{"formula": "diamond (C) doped with boron to 10^19 cm⁻³ at a growth temperature of 1300 °C", "xc": "VASP (PBEsol)", "log₁₀ of the hole density in cm⁻³": 17.73, "acceptor energy level [eV]": 0.253, "solute supersaturation Δμ [eV]": -0.492}
{"formula": "monoclinic ThPO", "sg": "C2/m", "xc": "r2SCAN+rVV10", "crystal density [g/cc]": 7.93, "energy relative to competing phases [meV atom⁻¹]": 282, "cohesive energy per atom [eV per atom]": 6.73}
{"formula": "LaNiH4", "sg": "Cmcm", "xc": "DFT-r2SCAN", "net spin moment [μB per atom]": 0.00}
{"formula": "SnS, doped with 10^19.45 cm⁻³ Na, grown at 420 °C with anion share 1", "xc": "HSE (33% exact exchange) defect energies in mass action", "remark": "in holes, at the solubility limit", "log₁₀(doping limit/cm⁻³)": 19.52}
{"formula": "perovskite CaHfS3", "xc": "DFT-HSE06", "calculated E_gap [eV]": 2.32}
{"formula": "Ti2Mo5S13", "sg": "P63/m", "case": "(0001) surface", "xc": "DFT-r2SCAN", "r²SCAN adsorption energy of H [eV]": -0.38, "r²SCAN adsorption energy of S [eV]": -1.40, "difference in adsorption energies (H minus S) at the r²SCAN level [eV]": 1.02}
{"formula": "tetragonal chromium zirconium oxide (CrZrO5)", "sg": "P4/n", "case": "(100) surface, NSP calculation", "xc": "r2SCAN+rVV10", "ionisation energy [eV]": 7.42}
{"formula": "silicon (111) surface strained by +3% with CH3 groups on two thirds of its sites and iodine on the rest", "xc": "DFT-PBEsol", "grafting energy [eV per site]": -0.0427}
{"formula": "GaVO4", "sg": "Cmcm", "xc": "r2SCAN+rVV10", "crystal density [g/cc]": 4.52, "cohesive energy per atom [eV per atom]": 5.60}
{"formula": "hexagonal Ba3(BO3)As", "sg": "P63/mmc", "xc": "r2SCAN+rVV10", "volume [Å^3/atom]": 22.7, "experiment": "volume = 22.50 Å³/atom (diffraction)"}
{"formula": "rhombohedral LiAl(CO3)2", "sg": "R-3", "xc": "DFT-HSE06", "net spin moment [μB per atom]": 0.00}
{"formula": "orthorhombic sodium indium tin oxide (NaInSnO4)", "sg": "Pnma", "xc": "r2SCAN+rVV10", "m_e* [m_e]": 0.28}
{"formula": "ZrN/1.8 nm HfO2/0.7 nm SiO2 gate stack (cap plane: 1 Zr, O-plane vacancies: 3, contact-plane vacancies: 4)", "xc": "VASP (PBE)", "gate voltage at threshold [V]": 0.0149, "decimal logarithm of the gate-oxide leakage current density [A/cm²]": -2.66, "channel carrier density n_s [10¹²/cm²]": 10.8, "effective work function of the gate electrode (Φ_m,eff) [eV]": 4.22}
{"formula": "cubic niobium ruthenium arsenide (NbRuAs)", "sg": "F-43m", "xc": "DFT-r2SCAN", "formation energy from the elements [eV per atom]": -0.60}
{"formula": "Si:P (40 nm, 4.6×10²⁰ cm⁻³) on Si:In (1×10¹⁸ cm⁻³) annealed for 0.0011 s at 1125 °C", "xc": "r2SCAN solubility by mass action in a pair-diffusion simulation", "surface concentration of electrically active dopant [10¹⁹ cm⁻³]": 23.0}
{"formula": "monoclinic NaBH3", "sg": "C2/m", "xc": "DFT-r2SCAN", "net spin moment [μB per atom]": 0.00}
{"formula": "Ba in a 4 nm thick Ga23In13N36 layer", "xc": "drift-diffusion with HSE06 capture coefficients and radiative matrix elements, and fixed Auger coefficients", "η_IQE at 1000 A cm⁻² [%]": 27.0}
{"formula": "tetragonal strontium ruthenium germanide (SrRu2Ge2)", "sg": "I4/mmm", "xc": "DFT-r2SCAN", "net spin moment [μB per atom]": 0.00}
{"formula": "orthorhombic TlPbPO4", "sg": "Pnma", "xc": "r2SCAN, averaged at 300 K", "direction-averaged hole mass [m_e]": 1.93}
{"formula": "orthorhombic potassium nickel phosphide (K2NiP)", "sg": "Cmcm", "case": "(100) surface", "xc": "DFT-r2SCAN", "work function Φ [eV]": 1.56}
{"formula": "trigonal strontium thorium iodide (SrThI6)", "sg": "P-31c", "xc": "r2SCAN+rVV10", "formation energy from the elements [eV per atom]": -1.59}
{"formula": "monoclinic ThTeIF", "sg": "P21/m", "xc": "r2SCAN+D4", "formation energy from the elements [eV per atom]": -2.37}
{"formula": "tetragonal CsTiPt5Pb2 intermetallic", "sg": "P4/mmm", "case": "(001) surface", "xc": "r2SCAN+rVV10", "work function Φ [eV]": 1.59}
{"formula": "NdMgSnSb", "sg": "P4/nmm", "xc": "DFT-r2SCAN", "volume [Å^3/atom]": 26.9}
{"formula": "β-Mg3As2", "xc": "DFT-r2SCAN", "crystal density [g/cc]": 3.49, "experiment": "Mg3As2 (phase not stated): density = 3.15 g/cm³ (298 K)"}
{"formula": "SbO(PO4)", "sg": "C2/c", "case": "(110) surface, against: SiC", "xc": "HSE06, with the vacuum from r2SCAN+rVV10", "ionisation potential at the HSE06 level [eV]": 12.18, "EA (HSE06) [eV]": 7.24}
{"formula": "pyrolusite (MnO2)", "xc": "DFT-r2SCAN", "formation energy from the elements [eV per atom]": -2.01, "experiment": "formation enthalpy = -520 kJ/mol (298 K, Kubaschewski thermochemical tables)"}
{"formula": "GaSb grown at 550 °C with anion share 0, incorporating 12% AlSb and 10^19.8 zinc atoms per cm³", "xc": "Our DFT code (r2SCAN)", "remark": "an upper limit", "log10(compensating charge concentration [cm^-3])": 12}
{"formula": "tetragonal Mn7SiO12", "sg": "I41/acd", "xc": "r2SCAN+U", "crystal density [g/cc]": 4.78, "energy relative to competing phases [meV atom⁻¹]": -27, "experiment": "density = 4.8 g/cm³ (braunite)"}
{"formula": "GaN (dopant: Mg, doping density: 10^18.2/cm³, growth: 1100 °C at anion share 0.9)", "xc": "HSE (33% exact exchange)", "acceptor energy level [eV]": 0.461}
{"formula": "rhombohedral lead hafnium oxide (PbHfO3)", "sg": "R3c", "xc": "r2SCAN with spin-orbit coupling", "CBM Rashba splitting parameter calculated with r²SCAN [eV Å]": 0.34, "fraction of the CBM spin texture along a single axis (r2SCAN) [%]": 71, "r2SCAN overall share of conduction-band-edge spins along a single axis [%]": 55, "r2SCAN VBM valley splitting [meV]": 0.000}
{"formula": "orthorhombic ScZrNi intermetallic", "sg": "Fmmm", "xc": "DFT-r2SCAN", "formation energy from the elements [eV per atom]": -0.27}